Calculated properties

Calculations on rock-salt titanium(IV) carbide with DFT (LDA) yield an atomic volume of 9.7 Å³/atom. As measured, it has a volume of 10.13 Å³/atom (diffraction).
Calculations on BaNi2PbSi in I4mm with MACE-MPA-0 (machine-learned potential) yield an atomic volume of 22.5 Å³/atom.
With DFT-PBEsol, we obtain for Ba2ZrTiO6 in P4/mmm (-2% strain applied along the [110] axis) an atomic volume of 13.4 Å³/atom.
Calculations on NiPt in P3m1 (biaxially strained by -0.8% in the (11-20) plane) with DFT-PBE yield an atomic volume of 13.5 Å³/atom.
Calculations on ZrTi2N3 in P-3m1 with PET-OMat-S (machine-learned potential) yield an atomic volume of 10.5 Å³/atom.
With DFT-PBEsol, we obtain for SiSn in Cm an atomic volume of 26.7 Å³/atom.
With DFT-r2SCAN, we obtain for Mn6IrPt in P-6m2 an atomic volume of 11.5 Å³/atom.
Calculations on MgScInC in P-6m2 with SevenNet-l3i5 (machine-learned potential) yield an atomic volume of 18.9 Å³/atom.
Calculations on Sr2MgIrO6 in Fm-3m with SevenNet-l3i5 (machine-learned potential) (remark: not the ground state) yield an atomic volume of 12.7 Å³/atom.
Calculations on Pb2MgMoO6 in I4/m (biaxially strained by -3% in the (001) plane) with DFT (LDA) yield an atomic volume of 11.8 Å³/atom.
With DFT-PBE, we obtain for trigonal tellurium an atomic volume of 35.0 Å³/atom. Experimentally, it has a volume of 34.00 Å³/atom (diffraction).
With SevenNet-l3i5 (machine-learned potential), we obtain for InVC2 in P3m1 (P3m1 ordering, 20% unlike pairs) an atomic volume of 13.7 Å³/atom.
With DFT-PBEsol, we obtain for titanium digermanide (TiGe2) in I4/mmm an atomic volume of 16.7 Å³/atom. In experiments on TiGe2 (Fddd), the volume is 15.97 Å³/atom (diffraction).
With GFN1-xTB (tight binding), we obtain for In5GaAl2N8 in Cm (biaxially strained by -1.2% in the (001) plane) an atomic volume of 15.2 Å³/atom.
Calculations on NaTaS3 in R3c with DFT-PBEsol yield an atomic volume of 20.7 Å³/atom.
Calculations on Hf4AlN3 in P63/mmc (+1% biaxial strain in the (0001) plane) with PET-OMAD-S (machine-learned potential) yield an atomic volume of 13.6 Å³/atom.